DFT results

Compound & Symmetry & Method & Theoretical bandgap [eV] & expt. \\
\hline
orthorhombic Ag2BaSiTe4 & I222, no. 23 & DFT-HSE06 & 0.71 & - \\
cubic Na3AgBr4 & Pm-3m, no. 221 & optB86b-vdW & 1.24 & - \\
Cu2WSe4 & I-42m & DFT-HSE06 & 1.94 & - \\
valentinite (antimony trioxide) & - & DFT-HSE06 & 2.91 & optical gap 3.32 eV (taking the transition as direct, at an unstated temperature, by diffuse reflectance, on a powder) \\
orthorhombic TaNCl & Pmmn, no. 59 & r2SCAN+rVV10 & 0.00 & - \\
monoclinic HfSeS2 & Pm, no. 6 & HSE06 with spin-orbit coupling & 1.75 & - \\
tetragonal HfNbMo4 & P4mm, no. 99 & DFT-r2SCAN & 0.00 & - \\
hexagonal yttrium hydroxide & - & DFT-r2SCAN & 4.42 & - \\
KAgSc2O4 & P-3m1 & DD-r2SCANH with spin-orbit coupling & 5.07 & - \\
monoclinic SnGeF4 & P21, no. 4 & DFT-HSE06 & 4.76 & - \\
orthorhombic Zr3Ni & Cmcm, no. 63 & DFT-r2SCAN & 0.00 & - \\
rhombohedral indium fluoride & R-3c, no. 167 & DFT-HSE06 & 6.45 & band gap 8.2 eV \\
tetragonal Fe2BeSi & P4/mmm, no. 123 & DFT-r2SCAN & 0.00 & - \\
tetragonal BaAg2S2 & I41/amd, no. 141 & an optimally tuned hybrid with spin-orbit coupling & 3.65 & - \\
orthorhombic ZnBe2Br6 & Pmm2, no. 25 & DFT-HSE06 & 4.74 & - \\
double perovskite barium indium tantalate & - & DFT-HSE06 & 5.95 & - \\
trigonal BiAlTeO6 & P-31c, no. 163 & DD-RSH-CAM with spin-orbit coupling & 4.31 & - \\
trigonal RbPbBO3 & P3, no. 143 & DFT-r2SCAN & 3.80 & - \\
monoclinic LiBa2AlS4 & P21/m, no. 11 & DFT-HSE06 & 3.18 & - \\
rhombohedral Rb2Ge2Si2O7 & R-3m, no. 166 & DFT-HSE06 & 4.83 & - \\
Na3AsS4 & Cmc21 & DFT-r2SCAN & 2.55 & - \\
tetragonal SrZrO3 & I4/mcm & DFT-HSE06 & 5.22 & - \\
tetragonal barium imide & I4mm, no. 107 & DFT-HSE06 & 2.69 & - \\
cubic Cs3Sb & Fm-3m & DFT-HSE06 & 1.49 & band gap 1.6 eV (DO3) \\
tetragonal Rb2CaBiI & P4/nmm, no. 129 & DFT-HSE06 & 1.80 & - \\
orthorhombic TlAgTe & Pnma, no. 62 & HSE06 with spin-orbit coupling & 0.84 & - \\
ThGeMoO7 & R3m & DFT-r2SCAN & 3.85 & - \\
K2RuPbH6 & Fm-3m & r2SCAN+rVV10 & 1.08 & - \\
orthorhombic PbIn2Se4 & Cccm, no. 66 & an optimally tuned hybrid with spin-orbit coupling & 2.33 & - \\
trigonal Tl2SnSb2S6 & P-3, no. 147 & DFT-HSE06 & 1.74 & - \\
rhombohedral SrSnN2 & R-3m, no. 166 & HSE06 with spin-orbit coupling & 2.24 & - \\
alpha-calcium pentafluoroaluminate & - & DFT-HSE06 & 9.63 & - \\